Calculated properties

Formula  Space group  Method  Remark  Mean atomic volume [Å³ per atom]  expt.
ruthenarsenite (ruthenium arsenide)  -  SevenNet-l3i5 (machine-learned potential)  -  16  -
EuPtAlGa<sub>2</sub>  #5  MACE-MPA-0 (machine-learned potential)  -  20  -
Sr<sub>2</sub>Pd<sub>4</sub>As<sub>2</sub>BiP  #99  DFT-r2SCAN  -  21  -
ordered Sn<sub>0.5</sub>Si<sub>0.5</sub>O<sub>2</sub>  #113  rigid-ion Morse (force field)  -  10  -
thortveitite-type cadmium pyrovanadate  -  DFT-r2SCAN  -  14  Cd2V2O7 (P-1): volume = 12.79 Å³/atom (296 K, diffraction)
Cu3Ti-type Cu<sub>3</sub>Sn  -  DFT-PBEsol  -  14  volume = 14.05 Å³/atom (diffraction)
ordered Ta<sub>0.5</sub>Nb<sub>0.5</sub>N  #150  DFT-PBEsol  -  11  -
WMoGe<sub>2</sub>Si<sub>2</sub>  #12  PET-OMat-S (machine-learned potential)  -  14  -
In<sub>4</sub>AlP<sub>4</sub>Sb  #8  DFT-PBE  -  27  -
fluorite calcium fluoride  -  DFT-r2SCAN  -  13  volume = 13.50 Å³/atom (100 K, diffraction)
AgInTe2  P-4m2  MACE-MPA-0 (machine-learned potential)  -  35  AgInTe2 (I-42d): volume = 33.02 Å³/atom (diffraction)
Sc2InGaSi4O14  C2  SevenNet-l3i5 (machine-learned potential)  -  12  -
ordered ZnS<sub>0.5</sub>Te<sub>0.5</sub>  #160  Stillinger-Weber (force field)  -  24  -
TlAlF4  P4/mmm  DFT-PBEsol  -  14  volume = 13.87 Å³/atom (diffraction)
YSc2N3  P-3m1  DFT (LDA)  -  12  -
CdSnSiGeO<sub>7</sub>  #1  DFT-PBEsol  -  13  -
lithium manganese arsenate  #62  DFT-r2SCAN  not the ground state  12  -
Ta<sub>4</sub>Nb<sub>2</sub>AsPC<sub>4</sub>  #8  DFT-r2SCAN  -  14  -
Be4Se3S  P-43m  DFT-r2SCAN  -  16  -
germanium  -  PET-OMat-S (machine-learned potential)  -  24  volume = 22.64 Å³/atom (298 K, diffraction)
Sn3Si8Ge  P31m  DFT-PBEsol  -  24  -
thallium arsenic selenide  #160  PET-MAD-S 1.6 (machine-learned potential)  -  30  volume = 28.50 Å³/atom (diffraction)
In3Ga5P6AsSb  Cm  MACE-MPA-0 (machine-learned potential)  -  24  -
SnGeSi14  Amm2  GFN1-xTB (tight binding)  -  23  -
orthorhombic magnesium silicon nitride  #33  DFT-PBE  -  11  -
manganese phosphorus trisulfide  #12  r2SCAN+rVV10  not the ground state  20  -
Ta<sub>2</sub>TiC<sub>3</sub>  #71  DFT-PBEsol  -  11  -
ordered Al<sub>0.625</sub>Ga<sub>0.375</sub>N  #81  DFT-PBE  -  11  -
LaTh<sub>2</sub>Ir<sub>3</sub>Cd<sub>3</sub>  #38  PET-OMat-S (machine-learned potential)  -  23  -
KRbSr<sub>2</sub>Cl<sub>6</sub>  #65  PET-MAD-S 1.6 (machine-learned potential)  -  34  -
Ag2InGaTe4  I-4  DFT (LDA)  -  31  -
WMo<sub>5</sub>  #10  MACE-MPA-0 (machine-learned potential)  -  16  -